Q: What does revPBE+D3(BJ) give for Rb₂PbSnI₆ (space group P4/mmm)?
A: The cell volume per atom is 48.9 Å3/atom.

Task: estimate the PET-OMat-S (machine-learned potential) result for ordered Mg₀.₅Zn₀.₅O (space group P3m1) (+1.6% [0001] uniaxial strain).
Answer: cell volume per atom 12.4 Å3/atom

Task: estimate the GGA-PBEsol result for sodium lanthanum sulfide (space group I4₁/amd).
Answer: cell volume per atom 24.8 Å3/atom

Q: What does GGA-PBEsol give for Ti2SiGeN4O2 (space group P1) (+0.5% biaxial strain in the (001) plane)?
A: The cell volume per atom is 14.9 Å3/atom.

Task: estimate the DFT-LDA result for NaBaTiBiO6 (space group F-43m) (at 3 GPa).
Answer: cell volume per atom 12.6 Å3/atom

Q: What does GGA-PBEsol give for GeSi₅C₆ (space group P3m1) (-1.5% (0001) biaxial strain)?
A: The cell volume per atom is 10.4 Å3/atom.

Q: What does GGA-PBE give for In₂GaAlSb₄ (space group P4̄m2)?
A: The cell volume per atom is 33.2 Å3/atom.

As measured, SrRuO3 (Pnma) at ambient pressure has a volume of 12.08 Å³/atom (diffraction).
Task: estimate the MACE-MPA-0 (machine-learned potential) result for cubic perovskite SRO (under 10 GPa).
Answer: cell volume per atom 12.0 Å3/atom

Experiment gives CsO2 (I4/mmm) a volume of 24.55 Å³/atom (diffraction).
Task: estimate the GGA-PBEsol result for tetragonal cesium superoxide.
Answer: cell volume per atom 22.3 Å3/atom

Task: estimate the PET-OMat-S (machine-learned potential) result for InGa₄AlSb₆ (space group Cm) (+1.5% (001) biaxial strain).
Answer: cell volume per atom 31.7 Å3/atom

Task: estimate the GGA-PBEsol result for Mg2PtPb (space group P63/mmc).
Answer: cell volume per atom 20.4 Å3/atom

Q: What does GGA-PBEsol give for Fe₁₅Co (space group Pm3̄m) (+1% [001] uniaxial strain)?
A: The cell volume per atom is 11.0 Å3/atom.

Measurements on CuScO2 (P63/mmc) at ambient pressure find a volume of 12.74 Å³/atom (290 K, diffraction).
Task: estimate the GGA-PBE result for copper scandium oxide (space group P6̄m2) (under 2.5 GPa).
Answer: cell volume per atom 12.2 Å3/atom

Task: estimate the GGA-PBEsol result for MnFe2Pd4Pt5 (space group Pmm2) (+1% uniaxial strain along [010]).
Answer: cell volume per atom 14.3 Å3/atom

Task: estimate the PET-OMat-S (machine-learned potential) result for SrNaInHg (space group P4/nmm).
Answer: cell volume per atom 30.2 Å3/atom

Task: estimate the GGA-PBE result for ordered Mg₀.₇₅Zn₀.₂₅S (space group Pm3̄m).
Answer: cell volume per atom 17.5 Å3/atom

Q: What does GGA-PBE give for SnGe₅Se₂Te₄ (space group Cm) (+1% [001] uniaxial strain)?
A: The cell volume per atom is 27.6 Å3/atom.

In the lab, NaGa4 (I4/mmm) shows a volume of 19.96 Å³/atom (diffraction).
Task: estimate the DFT-LDA result for NaGa₄ (space group I4/mmm).
Answer: cell volume per atom 18.6 Å3/atom

In the lab, AuIn2 (Fm-3m) shows a volume of 22.91 Å³/atom (diffraction).
Q: What does r2SCAN meta-GGA give for CaF2-type AuIn₂?
A: The cell volume per atom is 23.7 Å3/atom.

In the lab, unstrained ZnTe (P63mc) shows a volume of 27.59 Å³/atom (diffraction).
Task: estimate the MACE-MPA-0+D3(BJ) (machine-learned potential) result for wurtzite zinc telluride (+0.5% (0001) biaxial strain).
Answer: cell volume per atom 28.9 Å3/atom

Task: estimate the revPBE+D3(BJ) result for ordered Mg₀.₅Cd₀.₅S (space group P4/mmm).
Answer: cell volume per atom 18.6 Å3/atom

Q: What does GGA-PBE give for TiTaMo₂ (space group Pmmm)?
A: The cell volume per atom is 16.5 Å3/atom.

Task: estimate the GFN1-xTB (tight binding) result for CSi₅ (space group P31m).
Answer: cell volume per atom 17.9 Å3/atom

Q: What does GGA-PBEsol give for chalcopyrite CdSiAs2 (space group I-42d)?
A: The cell volume per atom is 23.7 Å3/atom.